DFT results

[PBEsol] TiGeO4 (Cmmm) (remark: without LO-TO splitting): maximum zone-center phonon frequency (no LO-TO splitting) = 799 1/cm
[LDA] cubic silver oxide (remark: without LO-TO splitting): maximum zone-center phonon frequency (no LO-TO splitting) = 604 1/cm [expt.: highest zone-centre phonon = 540 cm⁻¹ (powder, 300 K, far-infrared absorption)]
[PBEsol] CoIrSi2 (No. 123) (remark: without LO-TO splitting): maximum zone-center phonon frequency (no LO-TO splitting) = 454 1/cm
[LDA] rutile WO2 (P42/mnm) (remark: without LO-TO splitting): maximum zone-center phonon frequency (no LO-TO splitting) = 772 1/cm
[PET-OMAD-S (machine-learned potential)] Ge2Si4C (No. 8) (remark: without LO-TO splitting): maximum zone-center phonon frequency (no LO-TO splitting) = 709 1/cm
[vdW-DF-cx] indium monotelluride (InTe) (No. 194), in the unit cell of InSe (remark: without LO-TO splitting): maximum zone-center phonon frequency (no LO-TO splitting) = 243 1/cm
[PBE] SnSiO3 (No. 221) (remark: without LO-TO splitting): maximum zone-center phonon frequency (no LO-TO splitting) = 552 1/cm
[rev-vdW-DF2] H2PtO2 (No. 164), in the unit cell of H2NiO2 (remark: without LO-TO splitting): maximum zone-center phonon frequency (no LO-TO splitting) = 3212 1/cm
[PET-OMat-S (machine-learned potential)] W4S3O5, atomically thin sheet (remark: without LO-TO splitting): maximum zone-center phonon frequency (no LO-TO splitting) = 607 1/cm
[PBEsol] AlGaInAs3 (No. 44) (remark: without LO-TO splitting): maximum zone-center phonon frequency (no LO-TO splitting) = 358 1/cm
[PBE] TiLi8O6 (No. 148) (remark: without LO-TO splitting): maximum zone-center phonon frequency (no LO-TO splitting) = 637 1/cm
[PBEsol] α-cristobalite SiO2 (P41212), +2% biaxial strain in the (100) plane, other dimensions held (remark: without LO-TO splitting): maximum zone-center phonon frequency (no LO-TO splitting) = 1203 1/cm [expt.: unstrained SiO2 (P41212): highest zone-centre phonon = 1196 cm⁻¹ (powder, infrared spectroscopy)]
[PET-OMat-S (machine-learned potential)] ordered SnS0.5Se0.5 (No. 25), -1.5% axial strain in the [010] direction (remark: without LO-TO splitting): maximum zone-center phonon frequency (no LO-TO splitting) = 133 1/cm
[SevenNet-0 (machine-learned potential)] Ta3HfC4 (No. 221), biaxial ε∥ = +2%, (111) plane (remark: without LO-TO splitting): maximum zone-center phonon frequency (no LO-TO splitting) = 566 1/cm
[PET-OMat-S (machine-learned potential)] Cu3Au-type Zn3Mn (remark: not the ground state; without LO-TO splitting): maximum zone-center phonon frequency (no LO-TO splitting) = 253 1/cm
[PBE] Al5P3As2 (R3m), +2% uniaxial strain along [0001] (remark: without LO-TO splitting): maximum zone-center phonon frequency (no LO-TO splitting) = 436 1/cm
[MACE-MPA-0 (machine-learned potential)] CaLa2HfZn4 (R-3m) (remark: without LO-TO splitting): maximum zone-center phonon frequency (no LO-TO splitting) = 153 1/cm
[PBE] AlYN2 (No. 141) (remark: without LO-TO splitting): maximum zone-center phonon frequency (no LO-TO splitting) = 631 1/cm
[MACE-MPA-0 (machine-learned potential)] Sc3GaN (Pm-3m) (remark: without LO-TO splitting): maximum zone-center phonon frequency (no LO-TO splitting) = 431 1/cm
[EAM (force field)] Zr2PtCu (P4/mmm) (remark: without LO-TO splitting): maximum zone-center phonon frequency (no LO-TO splitting) = 196 1/cm
[GFN1-xTB (tight binding)] Ti5WC3 (Cm) (remark: without LO-TO splitting): maximum zone-center phonon frequency (no LO-TO splitting) = 646 1/cm
[PBEsol] CsHClF (No. 46), biaxial ε∥ = -1%, (010) plane (remark: without LO-TO splitting): maximum zone-center phonon frequency (no LO-TO splitting) = 2349 1/cm
[PET-OMat-S (machine-learned potential)] Pb2ZrCaSi2 (No. 44) (remark: without LO-TO splitting): maximum zone-center phonon frequency (no LO-TO splitting) = 352 1/cm
[PET-OMAD-S (machine-learned potential)] WMoN2 (Pmm2), +3% biaxial strain in the (001) plane (remark: without LO-TO splitting): maximum zone-center phonon frequency (no LO-TO splitting) = 548 1/cm
[r²SCAN] ferroelectric lithium niobate (No. 161), -1% axial strain in the [1-100] direction (remark: without LO-TO splitting): maximum zone-center phonon frequency (no LO-TO splitting) = 891 1/cm [expt.: unstrained LiNbO3 (R-3): highest zone-centre phonon = 738 cm⁻¹ (powder, Raman scattering)]
[PBEsol] LiC (Immm), -1.2% biaxial strain in the (001) plane (remark: without LO-TO splitting): maximum zone-center phonon frequency (no LO-TO splitting) = 1896 1/cm [expt.: unstrained LiC (Immm): highest zone-centre phonon = 1872 cm⁻¹ (powder, Raman at room temperature)]
[PBE] platinum disulfide (PtS2), atomically thin sheet (remark: without LO-TO splitting): maximum zone-center phonon frequency (no LO-TO splitting) = 325 1/cm
[MACE-MPA-0 (machine-learned potential)] NaFeSn2O6 (C2/c) (remark: not the ground state; without LO-TO splitting): maximum zone-center phonon frequency (no LO-TO splitting) = 644 1/cm
[PBEsol] Al3P2As (No. 9) (remark: without LO-TO splitting): maximum zone-center phonon frequency (no LO-TO splitting) = 430 1/cm
[EAM (force field)] hcp Ag (P63/mmc), +1% uniaxial strain along [0001] (remark: without LO-TO splitting): maximum zone-center phonon frequency (no LO-TO splitting) = 160 1/cm
[SevenNet-l3i5 (machine-learned potential)] KGe3P3 (Pmc21) (remark: without LO-TO splitting): maximum zone-center phonon frequency (no LO-TO splitting) = 337 1/cm
[PBE] 2H-silver gallium oxide (remark: without LO-TO splitting): maximum zone-center phonon frequency (no LO-TO splitting) = 652 1/cm [expt.: AgGaO2 (3-layer polytype, R-3m): highest zone-centre phonon = 674 cm⁻¹ (powder, Raman)]